{"compound": "niobium vanadium phosphide (NbVP)", "space_group": "Pnma", "system": "dilute Ta dopant", "method": "DFT (r2SCAN)", "remark": "it replaces Nb; with a chemical potential of -1.03 eV for the replaced atom", "dissolution energy from the elemental solute [eV]": -0.80}
{"compound": "calcium vanadium oxide (CaV4O10)", "space_group": "Pmm2", "method": "DFT (r2SCAN)", "average volume per atom [Å³/atom]": 12.8}
{"compound": "MgIr2", "space_group": "P63/mmc", "system": "(10-12) surface, ending in Mg over 2 Ir, Mg and Ir", "method": "DFT (r2SCAN)", "surface energy per unit area [J/m²]": 1.93}
{"compound": "lutetium pyrogermanate (Lu2Ge2O7)", "space_group": "P-1", "system": "Mg_{Lu}, 2i position, fractional coordinates 0.23, 0.45, 0.24", "method": "r2SCAN with HSE06 band edges", "remark": "further charges may be stable", "300 K emission peak width (FWHM) for capture of a CBM electron by the 0 charge state [eV]": 0.69}
{"compound": "(010) ordered Cd0.25Zn0.75Se surface", "space_group": "Amm2", "system": "CdZnSe2 termination above Se, from the bulk band edges", "method": "hybrid DFT (HSE06)", "ionization energy [eV]": 6.13}
{"compound": "TlLuTe2", "space_group": "R-3m", "system": "Te vacancy", "method": "r2SCAN+rVV10 with HSE06 band edges", "remark": "further charges may be stable", "(2+/+) defect level above the top of the valence band [eV]": 0.01, "(2+/+) defect level below the bottom of the conduction band [eV]": 0.95, "(+/0) defect level above the top of the valence band [eV]": 0.27, "(+/0) defect level below the bottom of the conduction band [eV]": 0.69}
{"compound": "hafnon (hafnium silicate)", "system": "V_{Si}–P_{Si} center", "method": "DFT (r2SCAN)", "remark": "P_Si–v_Si(-3) may not be converged; P_Si–v_Si can rearrange into a lower defect", "(0/3-) defect level above the top of the valence band [eV]": 1.92}
{"compound": "lithium ytterbium arsenide (LiYbAs)", "space_group": "Pnma", "system": "(100)-oriented surface, Yb termination above Li", "method": "DFT (r2SCAN)", "electron work function [eV]": 2.54}
{"compound": "BaSrMgSi2O7", "space_group": "P21", "system": "N on O's site, site 2a at 0.35 0.33 0.74", "method": "hybrid DFT (HSE06)", "(+/0) defect level above the top of the valence band [eV]": 0.85, "(+/0) defect level below the bottom of the conduction band [eV]": 5.45, "(0/-) defect level above the top of the valence band [eV]": 2.48, "(0/-) defect level below the bottom of the conduction band [eV]": 3.82}
{"compound": "LiBaAs", "space_group": "P-6m2", "system": "Li vacancy, in the growth that favours it most", "method": "r2SCAN+rVV10 with HSE06 band edges", "remark": "further charges may be stable", "defect formation energy at the valence band maximum (q = +3) [eV]": 0.94, "defect formation energy at the valence band maximum (q = +2) [eV]": 1.17, "defect formation energy at the valence band maximum (q = +1) [eV]": 1.90, "defect formation energy at the valence band maximum (q = -1) [eV]": 1.25}
{"compound": "yttrium diselenide (YSe2)", "space_group": "P21/c", "system": "(001)-oriented surface, YSe2 termination above YSe2", "method": "DFT (r2SCAN)", "surface energy per unit area [J/m²]": 0.58}
{"compound": "(100) PdSe2O5 surface", "space_group": "C2/c", "system": "Se termination above 2 O, from the bulk band edges", "method": "r2SCAN+rVV10", "ionization energy [eV]": 5.46}
{"compound": "Dy-Zn compound DyZn5", "space_group": "P6/mmm", "system": "(10-11)-oriented surface, half a plane of Zn termination above Zn and DyZn2", "method": "DFT (r2SCAN)", "change in distance of the outermost Zn atoms from the slab midplane on relaxation [angstrom]": -0.14}
{"compound": "AgK2As3Se6", "space_group": "P21/c", "system": "Sr_{Ag}, in the growth limit that most favours this defect", "method": "r2SCAN+rVV10 with HSE06 band edges", "remark": "further charges may be stable", "formation energy ΔEf with the Fermi level at the center of the bandgap [eV]": 1.56}
{"compound": "beta-silicon nitride", "system": "V_{N}–Si_{N} center", "method": "PBE0", "Eb ((Si_{N}-V_{N})^{3+} formed from Si_{N}^{2+} + V_{N}^{+}, > 0 is attractive) [eV]": -0.07, "Eb ((Si_{N}-V_{N})^{2+} formed from Si_{N}^{+} + V_{N}^{+}, > 0 is attractive) [eV]": 0.05, "Eb ((Si_{N}-V_{N})^{+} formed from Si_{N}^{+} + V_{N}^{0}, > 0 is attractive) [eV]": 1.17, "Eb ((Si_{N}-V_{N})^{0} formed from Si_{N}^{+} + V_{N}^{-}, > 0 is attractive) [eV]": 2.34, "Eb ((Si_{N}-V_{N})^{2-} formed from Si_{N}^{-} + V_{N}^{-}, > 0 is attractive) [eV]": 1.54, "Eb ((Si_{N}-V_{N})^{3-} formed from Si_{N}^{-} + V_{N}^{2-}, > 0 is attractive) [eV]": 1.15}
{"compound": "η-carbide-type Fe3Mo3N", "system": "dilute Al dopant", "method": "DFT (r2SCAN)", "remark": "it replaces Fe; with a chemical potential of 0.0 eV for the replaced atom", "dissolution energy from the elemental solute [eV]": -1.32}
{"compound": "β-gallium oxide", "space_group": "C2/m", "system": "S_{O}–In_{Ga} center", "method": "DFT (r2SCAN)", "Eb ((In_{Ga}-S_{O})^{2+} formed from In_{Ga}^{0} + S_{O}^{2+}, > 0 is attractive) [eV]": -0.03, "Eb ((In_{Ga}-S_{O})^{0} formed from In_{Ga}^{0} + S_{O}^{0}, > 0 is attractive) [eV]": -0.12}
{"compound": "LaSc0.875Lu0.125O3", "space_group": "Pnma", "system": "random solid solution", "method": "hybrid DFT (HSE06)", "calculated band-gap energy [eV]": 5.86}
{"compound": "stannite-type CFTSe", "method": "DFT (r2SCAN)", "ΔHf [eV atom⁻¹]": -0.36, "experiment": "formation enthalpy = -254 kJ/mol, or -0.329 eV/atom (298.15 K, calorimetry of direct synthesis from the elements)"}
{"compound": "(111) orthorhombic silver sulfate surface", "space_group": "Fddd", "system": "Ag termination above O, from the bulk band edges", "method": "hybrid DFT (HSE06)", "ionization energy [eV]": 6.56}
{"compound": "IrF3", "space_group": "R-3c", "system": "(10-10) surface, ending in IrF3 over IrF3, from the bulk band edges", "method": "DFT (r2SCAN)", "ionization energy [eV]": 6.45}
{"compound": "antifluorite magnesium stannide", "space_group": "Fm-3m", "system": "B_{Sn}", "method": "hybrid DFT (HSE06)", "(0/-) defect level above the top of the valence band [eV]": 0.01, "(0/-) defect level below the bottom of the conduction band [eV]": 0.18}
{"compound": "copper cadmium germanium selenide (Cu2CdGeSe4)", "space_group": "Pmn21", "system": "N_{Se}, at (0, 0.7, 0.36), Wyckoff 2a", "method": "DD-RSH-CAM", "(0/-) defect level above the top of the valence band [eV]": 0.87, "(0/-) defect level below the bottom of the conduction band [eV]": 0.48}
{"compound": "(010) InAgTeS surface", "space_group": "Cc", "system": "InTeS termination above Ag", "method": "r2SCAN+rVV10", "surface energy per unit area [J/m²]": 0.47}
{"compound": "GST124 (GeSb2Te4)", "space_group": "R3m", "system": "Ge_{i}, in the growth limit that most favours this defect", "method": "r2SCAN+rVV10 with HSE06 band edges", "remark": "further charges may be stable", "formation energy ΔEf with the Fermi level at the center of the bandgap [eV]": 1.17}
{"compound": "Cd3TeS2", "space_group": "Fdd2", "system": "self-localized electron", "method": "r2SCAN+rVV10", "remark": "no self-trapped carrier was found", "self-trapping energy EST [eV]": 0.00}
{"compound": "Ca-Pt-Ga-Sn compound Ca2Pt2Ga3Sn", "space_group": "Cm", "system": "(010)-oriented surface, Ca2Pt2Ga3Sn termination above Ca2Pt2Ga3Sn", "method": "DFT (r2SCAN)", "tensile surface stress τ averaged over in-plane directions [N/m]": 1.7}
{"compound": "ZnP4", "space_group": "P41212", "system": "self-trapped hole", "method": "DFT (r2SCAN)", "remark": "no self-trapped carrier was found", "self-trapping energy EST [eV]": 0.00}
{"compound": "ordered In0.25Al0.75P", "space_group": "P-43m", "system": "P_{In}", "method": "r2SCAN with HSE06 band edges", "(2+/+) defect level above the top of the valence band [eV]": 1.21, "(2+/+) defect level below the bottom of the conduction band [eV]": 1.20, "(+/0) defect level above the top of the valence band [eV]": 1.60, "(+/0) defect level below the bottom of the conduction band [eV]": 0.81, "(0/-) defect level above the top of the valence band [eV]": 2.15, "(0/-) defect level below the bottom of the conduction band [eV]": 0.25}
{"compound": "indium tin oxide (In4Sn3O12)", "space_group": "P1", "system": "(01-1)-oriented surface, 2 O termination above O, O and O and, on the other side, O termination above O and 3 O", "method": "DFT (r2SCAN)", "surface energy γ̄ (mean of top and bottom surfaces) [J/m²]": 1.08, "occupied surface-state energy relative to the VBM [eV]": 0.54, "mean tensile surface stress averaged over in-plane directions [N/m]": 3.7}
{"compound": "(01-11) hexagonal lanthanum oxide surface", "system": "O termination above La, from the bulk band edges", "method": "DFT (r2SCAN)", "ionization energy [eV]": 5.26}
{"compound": "Mg4ZrN4", "space_group": "P-1", "system": "Ce on Zr's site", "method": "hybrid DFT (HSE06)", "(+/0) defect level above the top of the valence band [eV]": 0.51, "(+/0) defect level below the bottom of the conduction band [eV]": 1.90}